First-principles data

crystal & symmetry & system & functional & remark & result & expt. \\
\hline
MnMo$_{5}$Ru$_{2}$C$_{4}$N$_{4}$ & No. 164 & large pair separation & DFT-PBEsol & doubtful: the cells may differ in a second way, such as a distortion that only some of them made, so their differences needn't come from the stated change & defect–defect interaction energy (negative if attractive) 0.164 eV & - \\
ilmenite-type CuVO$_{3}$ & No. 148 & ruthenium on the copper site (Ru$_{Cu}$), sublattice concentration 1/8 & DFT-r2SCAN & - & total spin moment m$_{s}$ of the cell 1 μ_B; largest atomic spin magnetic moment 0.531 μ_B & - \\
HfZr$_{3}$NbN$_{5}$ & No. 107 & (110) slab, film 6.8 angstroms in thickness & DFT-HSE06 & - & computed electronic band gap 0.00 eV & - \\
Ba$_{3}$Au & - & slab cut parallel to the (11-20) plane, around 14 angstroms thick, outermost gold swapped out for palladium & DFT-HSE06 & - & computed electronic band gap 0.00 eV & - \\
MgBi$_{2}$ & No. 12 & - & DFT (LDA) & - & density of states within about 0.2 eV of the Fermi energy 0.409 states/eV per atom & - \\
V$_{4}$Pd$_{5}$ & No. 139 & (001) slab, film 7.4 angstroms in thickness & HISS & - & computed electronic band gap 0.00 eV & - \\
ordered Ge$_{0.5}$Si$_{4.5}$C & No. 25 & neutral vacancy on the silicon sublattice (V$_{Si}$) (site 9 of 9), 48-site supercell & DFT-r2SCAN & - & density of states within about 0.4 eV of the Fermi energy 0.086 states/eV per atom & - \\
magnesium cyanamide & No. 166 & - & DFT-r2SCAN & - & cell parameter a 3.264 Å; c lattice constant 14.12 Å; ρ 2.459 g/cm3; average nearest-neighbor distance 1.467 Å; smallest interatomic separation 1.223 Å & a = 3.273, c = 14.128 Å (powder X-ray diffraction) \\
RhNiZn$_{2}$ & No. 225 & (110) slab, film 6.2 angstroms in thickness & DFT-r2SCAN & - & electron work function 4.73 eV & - \\
ordered BeS$_{0.5}$Se$_{0.5}$ & No. 115 & tellurium on the sulfur site (Te$_{S}$), sublattice concentration 1/16 & DFT (LDA) & doubtful: it includes the strain energy of another functional's geometry & substitution energy 2.06 eV & - \\
thallium tetrafluoroaluminate & No. 15 & - & DFT-r2SCAN & - & cell parameter a 13.59 Å; lattice constant b 5.070 Å; c lattice constant 5.096 Å & b = 5.074 Å (neutron powder diffraction, on the paper's own axes) \\
Ga3NPAs & Imm2 & (100) surface, 3.7 Å film & DFT-HSE06 & - & computed electronic band gap 1.37 eV & - \\